Pt2CuZn (P4/mmm); hybrid DFT (HSE06) (remark: without LO-TO splitting); ω_max(Γ) 215 cm-1
ScMoN3 (Pmc2_1); DFT (r2SCAN) (remark: without LO-TO splitting); ω_max(Γ) 914 cm-1
MnCo3 (R-3m), lattice fixed to that of RuCo3; DFT (r2SCAN) (remark: without LO-TO splitting); ω_max(Γ) 274 cm-1
Sr2CuO3 (Immm), -1% uniaxial strain along [001]; hybrid DFT (HSE06) (remark: without LO-TO splitting); ω_max(Γ) 506 cm-1
cesium tetrafluoroaluminate (P4/mmm), lattice fixed to that of RbAlF4; DFT (LDA) (remark: without LO-TO splitting); ω_max(Γ) 725 cm-1
Zr2GeN (P63/mmc); SevenNet-l3i5 (machine-learned potential) (remark: without LO-TO splitting); ω_max(Γ) 459 cm-1
NaInZrF6 (P312), lattice fixed to that of NaInTiF6; DFT (r2SCAN) (remark: without LO-TO splitting); ω_max(Γ) 575 cm-1
KAlS2 (R-3m); SOGGA (remark: without LO-TO splitting); ω_max(Γ) 426 cm-1
RbY2TlS4 (P-6m2); DFT (r2SCAN) (remark: without LO-TO splitting); ω_max(Γ) 312 cm-1
CsLaTl2I6 (R3); DFT (r2SCAN) (remark: without LO-TO splitting); ω_max(Γ) 126 cm-1
Cd8S6TeSe (Pm); DFT (r2SCAN) (remark: without LO-TO splitting); ω_max(Γ) 286 cm-1
CdRhNiHg (F-43m); MACE-MPA-0 (machine-learned potential) (remark: without LO-TO splitting); ω_max(Γ) 161 cm-1
sulfur (P3_221), [0001] axis strained uniaxially by +1.5%; rVV10 (remark: doubtful: it relaxed to a cell whose proportions differ from the given one's by over 8%; without LO-TO splitting); ω_max(Γ) 468 cm-1 [measured: unstrained S (Fddd): highest zone-centre phonon = 477 cm⁻¹ (the highest of the modes with A_g symmetry, below 20 K, by vibrational spectroscopy)]
BaGeTeO6 (P-6c2); DFT (r2SCAN) (remark: without LO-TO splitting); ω_max(Γ) 734 cm-1
HfAuCuIn (F-43m); DFT-PBEsol (remark: without LO-TO splitting); ω_max(Γ) 143 cm-1
PtNi2Al (I-4m2); DFT-PBEsol (remark: without LO-TO splitting); ω_max(Γ) 322 cm-1
strontium disilicide (P-3m1); PET-OMat-S (machine-learned potential) (remark: without LO-TO splitting); ω_max(Γ) 412 cm-1
In4SSe (C2/m), +1% (001) biaxial strain; hybrid DFT (HSE06) (remark: without LO-TO splitting); ω_max(Γ) 168 cm-1
In4SbAs5 (Imm2); DFT-PBEsol (remark: without LO-TO splitting); ω_max(Γ) 218 cm-1
magnesite (magnesium carbonate) (R-3c), external pressure of 10 GPa; PET-OMAD-S (machine-learned potential) (remark: without LO-TO splitting); ω_max(Γ) 1480 cm-1 [measured: MgCO3 (R-3c) at ambient pressure: highest zone-centre phonon = 1446 cm⁻¹ (single crystal, Raman)]
NaAgC2 (P4/mmm); PET-MAD-S 1.6 (machine-learned potential) (remark: without LO-TO splitting); ω_max(Γ) 2018 cm-1 [measured: highest zone-centre phonon = 1965 cm⁻¹ (powder, Raman)]
Sc2SbS (P-6m2); DFT (LDA) (remark: without LO-TO splitting); ω_max(Γ) 289 cm-1
BiN2F5 (Immm), +2.4% shear deformation between [010] and [100]; HSE06+D3(BJ) (remark: doubtful: the cell may not be fully relaxed; without LO-TO splitting); ω_max(Γ) 2476 cm-1
PbCd2Hg2Se5 (I-4m2); DFT (LDA) (remark: without LO-TO splitting); ω_max(Γ) 189 cm-1
chalcopyrite zinc tin arsenide, +1% biaxial strain in (001), no Poisson relaxation; optPBE-vdW (remark: without LO-TO splitting); ω_max(Γ) 213 cm-1
L12 ZrRh3 (Pm-3m), +3.6% biaxial strain in the (111) plane; HSE03 (remark: without LO-TO splitting); ω_max(Γ) 213 cm-1
silicon carbide (Imm2), external pressure of 15 GPa; PET-MAD-S 1.6 (machine-learned potential) (remark: without LO-TO splitting); ω_max(Γ) 991 cm-1 [measured: SiC (3C (zinc blende), F-43m) at ambient pressure: highest zone-centre phonon = 797.5 cm⁻¹ (292 K, FTIR reflectance)]
MnGaP2O8 (C2), lattice fixed to that of AlGaP2O8; DFT (r2SCAN) (remark: without LO-TO splitting); ω_max(Γ) 1150 cm-1
YCuInGa4 (P4/mmm); DFT-PBEsol (remark: without LO-TO splitting); ω_max(Γ) 208 cm-1
MnCo2Sn (Fm-3m), +3.38% shear strain between [110] and [001]; DFT-PBEsol (remark: without LO-TO splitting); ω_max(Γ) 265 cm-1
PtIrGe2 (Pmc2_1); SevenNet-l3i5 (machine-learned potential) (remark: without LO-TO splitting); ω_max(Γ) 223 cm-1
CaPdO3 (C2/m); vdW-DF (remark: without LO-TO splitting); ω_max(Γ) 589 cm-1